Ti3NbMoGa3 (space group P4mm) by rMS-RPBEl → D(E) averaged from about 0.2 eV below to about 0.2 eV above EF 1.046 states/eV per atom
barium pernitride (space group C2/c) by r²SCAN → mass density 4.958 g cm⁻³, average nearest-neighbour interatomic distance 1.695 Å, unit-cell parameter a 7.144 Å, unit-cell parameter b 4.407 Å, lattice parameter c 7.280 Å, cell angle beta (conventional cell) 104.9 deg [experiment: a = 7.161, b = 4.378, c = 7.219 Å (298 K, powder X-ray diffraction, on the paper's own axes)]
ZrOsSn (space group P-62m) by SevenNet-l3i5 (machine-learned potential) → elastic stiffness constant C11 176.1 GPa, elastic stiffness constant C12 192.8 GPa, elastic stiffness constant C13 133.0 GPa, elastic stiffness constant C33 162.1 GPa, elastic stiffness constant C44 34.82 GPa
Sr2As (space group I4/mmm) by N12-SX → cell volume per atom 33 A^3/atom
AgCuCo2O4 (space group P-6m2) by PET-OMat-S (machine-learned potential) → cell volume per atom 11 A^3/atom
Al2N (space group R-3m) by r2SCAN+D3(BJ) → D(E) averaged from about 0.2 eV below to about 0.2 eV above EF 0.160 states/eV per atom
Pb2HgSnSe4 (space group R-3m) by GGA-PBEsol → E_f -0.4 eV/atom
V2Sn (space group I4/mmm) by r²SCAN → D(E) averaged from about 0.2 eV below to about 0.2 eV above EF 0.639 states/eV per atom, mean Fermi velocity ⟨vF⟩ 3.363 10⁵ m/s, G_VRH 77.29 GPa, Young's modulus E in the Hill approximation 199.8 GPa, elastic stiffness constant C11 238.8 GPa, elastic stiffness constant C12 134.5 GPa
Ba2AsTaO6 (space group Fm-3m) by DFT-LDA → effective mass of electrons 0.65 m_0
CsBe4P3 (space group P4/mmm) by GGA-PBEsol → elastic stiffness constant C13 25.64 GPa, elastic stiffness constant C33 90.33 GPa, elastic stiffness constant C44 40.29 GPa, Poisson's ratio (Hill) 0.190, longitudinal wave velocity of the polycrystalline aggregate 5.933 km s⁻¹, polycrystalline shear wave velocity 3.671 km s⁻¹
MgHfIrAl (space group F-43m) by SCAN → E_f -0.8 eV/atom
CdB2GeO6 (space group R-3) by r²SCAN (remark: without LO-TO splitting) → maximum zone-center phonon frequency (no LO-TO splitting) 1246 cm^-1
Pt3TeS4Se (space group R3) by HSE06+D3(BJ) → computed Eg 0.5 eV
CdHgSeTe (space group Pm) by Stillinger-Weber (force field) → cell volume per atom 31 A^3/atom
CoRhSi4 (space group I422) by GGA-PBEsol → D(E) averaged from about 0.4 eV below to about 0.4 eV above EF 0.344 states/eV per atom, highest Γ-point phonon frequency of the simulation cell 428.0 cm^-1, mixing energy relative to CoSi2 and RhSi2 in the I4/mcm structure 39.83 meV atom⁻¹
SrGeTa2O8 (space group C2/m) by DSH → computed Eg 7.7 eV
CaMgSn2O6 (space group R3) by r2SCAN+D3(BJ) (remark: doubtful) → directional harmonic mean hole mass ⟨1/mh*⟩⁻¹ 3.070 m_0
Ga2SbB2P5 (space group Cm) by r²SCAN (remark: without LO-TO splitting) → maximum zone-center phonon frequency (no LO-TO splitting) 743 cm^-1
ScIrGa2 (space group Cmcm), uniaxial strain ε = -3% along [010] by PET-OMat-S (machine-learned potential) → strain energy per atom 5.670 meV atom⁻¹, σ (uniaxial, tension positive) -3.488 GPa
BaNbSbO6 (space group Cm) by MACE-MPA-0+D3(BJ) (machine-learned potential) → E_f -2.4 eV/atom
NiCuAl (space group Cmcm) by HSE → softest optical mode frequency at q = 0 (negative if unstable) 77.76 cm^-1
manganese metasilicate (space group R-3) by PBEsol+DMFT → max. long-lived d moment (PM state) 4.845 μ_B, largest instantaneous d-shell magnetic moment 4.860 μ_B
BaCuTe2 (space group I-4m2) by SevenNet-l3i5 (machine-learned potential) → K0 46 GPa
BaMgGaSn2 (space group I-4m2) by GGA-PBEsol → cell volume per atom 28 A^3/atom
SrMg2Pb2 (space group I4/mmm) by PET-MAD-S 1.6 (machine-learned potential) → K0 33 GPa
ZrTi3N4O2 (space group Amm2) by MACE-MPA-0 (machine-learned potential) → cell volume per atom 15 A^3/atom
WPt3 (space group Pm-3m) by N12 → cell volume per atom 15 A^3/atom
A15 trichromium silicide, -1% equibiaxial strain in (111) by r²SCAN (remark: without LO-TO splitting) → maximum zone-center phonon frequency (no LO-TO splitting) 441 cm^-1
C54 titanium disilicide by MS-PBEl → D(E) averaged from about 0.2 eV below to about 0.2 eV above EF 0.353 states/eV per atom
Be2Mg2OTe3 (space group P-4m2) by GGA-PBEsol → directional harmonic mean hole mass ⟨1/mh*⟩⁻¹ 0.424 m_0
InTeS (space group Cmcm), under 3 GPa by HSE → cell volume per atom 25 A^3/atom
NiPSe (space group P3m1), constrained to the NiPTe lattice by MS2 → D(E) averaged from about 0.2 eV below to about 0.2 eV above EF 0.287 states/eV per atom, mean Fermi velocity ⟨vF⟩ 6.678 10⁵ m/s